We ran r²SCAN+D3(BJ) on hexagonal ordered W0.25Mo0.75Se2 (P-6m2, No. 187) and found that its lattice constant a is 3.300 Å, its lattice constant c is 26.06 Å, its density is 7.455 g/cm³ and its mean distance to the nearest neighbour is 2.526 Å.

We ran r2SCAN meta-GGA on orthorhombic ZnCuLa2Si2 (Amm2, No. 38) and found that its lattice constant a is 8.677 Å, its lattice constant b is 4.198 Å, its lattice constant c is 7.272 Å, its density is 5.804 g/cm³, its mean distance to the nearest neighbour is 2.681 Å and its mean distance from Zn to its 3 nearest neighbours is 2.424 Å.

When orthorhombic Ir2VTaO8 (Immm, No. 71) (biaxial ε_∥ = -0.5%, (001) plane) is calculated with r2SCAN meta-GGA, the lattice constant a is 6.154 Å, the lattice constant b is 6.414 Å, the lattice constant c is 6.514 Å, the density is 9.614 g/cm³, the mean distance to the nearest neighbour is 1.963 Å and the shortest distance from Ir to its first shell of neighbours is 1.985 Å.

We ran r2SCAN meta-GGA on hexagonal InAg3Au2 (P-6m2, No. 187) and found that its lattice constant a is 3.012 Å, its lattice constant c is 13.99 Å, its density is 12.57 g/cm³ and its mean distance to the nearest neighbour is 2.894 Å.

We ran r²SCAN+D3(BJ) on rhombohedral VS2 (R-3m, No. 166) and found that its lattice constant a is 3.224 Å, its lattice constant c is 17.72 Å, its density is 3.594 g/cm³, its mean distance to the nearest neighbour is 2.350 Å and its mean distance from S to its 3 nearest neighbours is 2.350 Å.

When B-Nb2O5 (C2/c) is calculated with r2SCAN meta-GGA, the lattice constant a is 12.79 Å, the lattice constant b is 4.893 Å, the lattice constant c is 5.578 Å, the density is 5.224 g/cm³, the mean distance to the nearest neighbour is 1.857 Å and the β of the conventional cell is 104.6 °. In the lab, Nb2O5 (C2/c) shows a = 12.73 Å (crystal structure determination, on the paper's own axes) and a density of 5.29 g/cm³ (B, X-ray).

We ran r2SCAN meta-GGA on Mg5NbO6 (C2/m) and found that its lattice constant a is 5.255 Å, its lattice constant b is 9.086 Å, its lattice constant c is 5.230 Å, its density is 4.387 g/cm³, its mean distance to the nearest neighbour is 2.075 Å and its β of the conventional cell is 109.8 °.

When trigonal SnHf2S2Se4 (P3m1, No. 156) is calculated with r²SCAN+D3(BJ), the lattice constant a is 3.729 Å, the lattice constant c is 18.35 Å, the density is 6.430 g/cm³, the mean distance to the nearest neighbour is 2.626 Å, the shortest distance from Sn to its first shell of neighbours is 2.594 Å and the longest distance from Sn to its first shell of neighbours is 2.681 Å.

We ran r2SCAN meta-GGA on hexagonal IrTiGe (P-6m2, No. 187) and found that its lattice constant a is 4.254 Å, its lattice constant c is 2.865 Å, its density is 11.57 g/cm³, its mean distance to the nearest neighbour is 2.585 Å, its shortest distance from Ti to its first shell of neighbours is 2.843 Å and its longest distance from Ti to its first shell of neighbours is 2.865 Å.

We ran HSE06 hybrid DFT on rhombohedral BaCO3 (R3m, No. 160) and found that its lattice constant a is 5.336 Å, its lattice constant c is 9.289 Å, its density is 4.292 g/cm³, its mean distance to the nearest neighbour is 1.576 Å, its shortest distance from Ba to its first shell of neighbours is 2.734 Å and its longest distance from Ba to its first shell of neighbours is 2.872 Å. In the lab, BaCO3 (witherite, Pnma) shows a density of 4.29 g/cm³.

When tetragonal ordered Mg0.5Cd0.5SiAs2 (I-4, No. 82) is calculated with r2SCAN meta-GGA, the lattice constant a is 5.913 Å, the lattice constant c is 10.82 Å, the density is 4.323 g/cm³, the mean distance to the nearest neighbour is 2.429 Å, the shortest distance from Mg to its first shell of neighbours is 2.609 Å and the longest distance from Mg to its first shell of neighbours is 2.609 Å.

We ran r2SCAN meta-GGA on Sc4In3N7 (Immm) and found that its lattice constant a is 3.243 Å, its lattice constant b is 4.574 Å, its lattice constant c is 22.49 Å, its density is 6.194 g/cm³ and its mean distance to the nearest neighbour is 2.246 Å.